DFT results

With DFT (r2SCAN), we obtain for tetragonal Hf2AuH2 (space group I4/mmm, tetragonal) an average volume per atom of 13 Å^3/atom. Calculations on orthorhombic K2PbO3 (space group Cmc2_1, orthorhombic) with hybrid DFT (HSE06) yield an average volume per atom of 19 Å^3/atom. Measurements on K2PbO3 (P63/mcm) find a volume of 15.87 Å³/atom (diffraction). Calculations on orthorhombic CeTl (space group Pmmm, orthorhombic) with DFT (r2SCAN) yield an average volume per atom of 29 Å^3/atom. With DFT (PBEsol), we obtain for A15 Nb3Sn (space group Pm-3n, cubic) an average volume per atom of 18 Å^3/atom. When it is measured, the volume is 18.33 Å³/atom (diffraction). Calculations on orthorhombic Rb2AgTaS4 (space group Fddd, orthorhombic) with r2SCAN+rVV10 yield an average volume per atom of 29 Å^3/atom. In experiments on it, the volume is 29.64 Å³/atom (diffraction). With DFT (PBEsol), we obtain for L21 Ni2ZrAl an average volume per atom of 14 Å^3/atom. With DFT (r2SCAN), we obtain for Cs2PbF6 (space group P-3m1) an average volume per atom of 20 Å^3/atom. Calculations on cubic NaNiH3 (space group Pm-3m, cubic) with DFT (r2SCAN) yield an average volume per atom of 8 Å^3/atom.